Calculated properties

ε-ZrH$_2$ (at 12 GPa) was studied in LDA, where its cell volume per atom equals 8.2 Å^3/atom. In the lab, ZrH2 (I4/mmm) at ambient pressure shows a volume of 9.25 Å³/atom (diffraction). Within AM05, tetragonal Ag$_2$ClF (P4/mmm) is found to have a cell volume per atom of 17.7 Å^3/atom. Within PBE+D3(BJ), orthorhombic CdMgZn$_2$Te$_4$ (Pmm2) (+3% [010] uniaxial strain) is found to have a cell volume per atom of 31.8 Å^3/atom. Within PBE+D3(BJ), Ga2TeSe (R3m) (-1% biaxial strain in the (0001) plane) is found to have a cell volume per atom of 26.8 Å^3/atom.